Calculated properties

Q: What does PBE+D3(BJ) give for a two-dimensional (2D) nanosheet of monoclinic ordered Mo0.5W0.5S2 [C2/m] (3-layer slab)?
A: The valence band maximum below the vacuum level is 5.23 eV.

Task: estimate the HSE06@PBE result for a neutral vacancy on the Se sublattice (3-fold site) in a sheet of ordered Sb2S0.5SeTe1.5 (20-atom supercell) (remark: doubtful).
Answer: valence band maximum below the vacuum level 4.20 eV

As measured, SnO2 (P42/mnm) has an ionisation energy of 8.6 eV.
Q: What does DFT-PBEsol give for tetragonal rutile stannic oxide (0 0 1) (4.8 Å thick film)?
A: The valence band maximum below the vacuum level is 6.25 eV.

Task: estimate the HSE06@PBE result for trigonal ordered In0.25Ga0.25Al0.5N (11-20) [P3m1] (6.5 Å thick film).
Answer: valence band maximum below the vacuum level 6.31 eV

Task: estimate the HSE06@PBE result for orthorhombic Ga3PAs2 (1 0 0) [Imm2] (7.9 Å thick film).
Answer: valence band maximum below the vacuum level 5.46 eV

Q: What does HSE06@PBE give for monoclinic ordered In0.25Ga0.75N (0 1 0) [Cm] (6.5 Å thick film)?
A: The valence band maximum below the vacuum level is 6.42 eV.

Q: What does PBE+D3(BJ) give for monoclinic SnGe2O6 (0 0 1) [C2/c] (10.6 Å thick film)?
A: The valence band maximum below the vacuum level is 7.25 eV.

Q: What does HSE06@PBE give for tetragonal ordered Ga0.5Al0.5P (1 0 0) [P-4m2] (9.6 Å thick film)?
A: The valence band maximum below the vacuum level is 5.96 eV.

Q: What does DFT-PBE give for the (100) surface of In4GaP2As3 [Imm2] (6.4 Å film)?
A: The valence band maximum below the vacuum level is 4.97 eV.

Q: What does HSE06@PBE give for a two-dimensional (2D) nanosheet of trigonal WSeTe [P-3m1] (1-layer-thick film) (remark: doubtful)?
A: The valence band maximum below the vacuum level is 5.45 eV.

Q: What does DFT-PBE give for the (001) surface of rock-salt ScN [Fm-3m] (11.2 Å film)?
A: The valence band maximum below the vacuum level is 3.61 eV.

Task: estimate the vdW-DF-C09 result for the (1 0 0) face of orthorhombic dicesium trisulfide (Cs2S3) [Cmc21] (15.7 Å thick film).
Answer: valence band maximum below the vacuum level 3.82 eV

Task: estimate the HSE06@PBE result for a two-dimensional (2D) nanosheet of platinum(IV) selenide (PtSe2).
Answer: valence band maximum below the vacuum level 6.07 eV

Q: What does DFT (LDA) give for a sheet of H2NiO2 [P-3m1] (2 layers)?
A: The valence band maximum below the vacuum level is 2.23 eV.

In experiments on SnS2 (P-3m1), the ionisation energy is 6.44 eV (single crystal, 300 K, slight surface contamination, possible band bending, XPS).
Q: What does DFT (LDA) give for a two-dimensional (2D) nanosheet of 2H-tin(IV) sulfide (5-layer slab)?
A: The valence band maximum below the vacuum level is 6.59 eV.

Q: What does DFT-PBEsol give for a sheet of YOI [P4/nmm] (3 layers)?
A: The valence band maximum below the vacuum level is 6.28 eV.

Task: estimate the HSE06@PBE result for monoclinic ordered PbS0.5Se0.25Te0.25 (1 0 0) [C2/m] (21.1 Å thick film).
Answer: valence band maximum below the vacuum level 5.36 eV

Task: estimate the BLYP result for zinc-blende Si0.5Ge0.5 (1 1 0) (5.9 Å thick hydrogen-passivated film).
Answer: valence band maximum below the vacuum level 4.63 eV

As measured, GaS (P63/mmc) has an ionisation energy of 6.5 eV (ultraviolet photoemission in ultrahigh vacuum).
Q: What does PBEsol+D3(BJ) give for a two-dimensional (2D) nanosheet of rhombohedral gallium monosulfide (GaS) [R-3m] (2-layer slab)?
A: The valence band maximum below the vacuum level is 5.91 eV.

Q: What does DFT-PBE give for orthorhombic ordered Sn0.5Ge0.5O2 (0 1 0) [Cmmm] (13.3 Å thick film)?
A: The valence band maximum below the vacuum level is 7.43 eV.

Task: estimate the DFT-PBE result for the (0 0 1) face of monoclinic cadmium metastannate (CdSnO3) [C2/m] (14.4 Å thick film).
Answer: valence band maximum below the vacuum level 7.13 eV

Experiment gives TiO2 (phase not stated) an ionisation energy of 7.3 eV.
Q: What does DFT-PBE give for titania-II (1 0 0) (9.0 Å thick film)?
A: The valence band maximum below the vacuum level is 7.75 eV.

Q: What does WC give for a (001) slab of lead(II) selenide (PbSe) (around 9 angstroms thick, outermost lead swapped out for germanium)?
A: The valence band maximum below the vacuum level is 5.30 eV.

Task: estimate the DFT-PBEsol result for beta-NaFeO2-type zinc germanium dinitride (1 0 0) (10.9 Å thick film).
Answer: valence band maximum below the vacuum level 5.58 eV